According to HISS, ordered Mg0.2Zn0.8Se0.4Te0.6 in R3m, No. 160 has a m_e* of 0.16 m₀.

At the SevenNet-l3i5 (machine-learned potential) level, ZrMo2SiC4 in P3m1, No. 156 (remark: doubtful: it relaxed to a cell whose proportions differ from the given one's by over 8%) shows a mean atomic volume of 13 Å³ per atom.

At the DFT-PBEsol level, high-pressure clinoenstatite (MgSiO3) in C2/c, No. 15 (biaxial ε_∥ = -1.5%, (001) plane) (remark: without LO-TO splitting) shows a highest Γ-point phonon frequency of 1061 cm-1. In the lab, unstrained MgSiO3 (R-3) shows a highest zone-centre phonon of 802 cm⁻¹ (powder, 293 K, Raman spectroscopy).

According to r2SCAN+D3(BJ), As2OSeS in P1, No. 1 (biaxial ε_∥ = -2.4%, (010) plane) (remark: without LO-TO splitting) has a highest Γ-point phonon frequency of 739 cm-1.

According to r2SCAN+D3(BJ), ordered In0.75Al0.25P0.75As0.25 in Cm, No. 8 has a mean atomic volume of 25 Å³ per atom.

At the DFT-r2SCAN level, 4H-ZnS in P63mc shows a mean atomic volume of 20 Å³ per atom. Measurements on it find a volume of 19.81 Å³/atom (4-layer polytype, diffraction).

According to r2SCAN0, post-perovskite CaSnO3 ([100] axis strained uniaxially by +1%) has a calculated VBM–CBM gap of 5.4 eV. Measurements on unstrained CaSnO3 (Pnma) find a band gap of 4.4 eV (powder, diffuse reflectance).

At the DFT-r2SCAN level, La2Rh4NiPdB2 in I4/mmm, No. 139 shows a lattice parameter along the a axis of 6.034 Å, a unit-cell edge length c of 8.400 Å, a calculated density of 9.514 g/cm3, a nearest-neighbor distance averaged over all atoms of 2.274 Å, a shortest Ni–neighbor distance in the first coordination shell of 2.003 Å and a maximum first-shell bond length around nickel of 2.003 Å.

At the r2SCANh level, ordered Mg0.75Zn0.25O in Pmmm, No. 47 (biaxial ε_∥ = -1.2%, (001) plane) shows a calculated minimum vertical band gap of 5.375 eV.

According to PET-OMAD-S (machine-learned potential), MgZn4S3Se2 in R3m has a frequency of the lowest Γ-point optical mode (negative values denote imaginary frequencies) of 38.33 cm-1, a directionally averaged lattice thermal conductivity κ_L at room temperature of 10.73 W/mK, a phonon thermal conductivity κ_ph in the plane normal to c at room temperature of 12.26 W/mK and a lattice thermal conductivity (κ_xx + κ_yy + κ_zz)/3 at room temperature with one isotope per element of 11.34 W/mK.

At the DFT-PBEsol level, Na2HgSe2 in I4/mmm, No. 139 (remark: without LO-TO splitting) shows a highest Γ-point phonon frequency of 257 cm-1.

According to DFT-HSE06, TaAlF6 in Fm-3m, No. 225 has a calculated minimum vertical band gap of 4.336 eV and a harmonic average of the effective mass of holes over crystal directions of 1.144 m₀.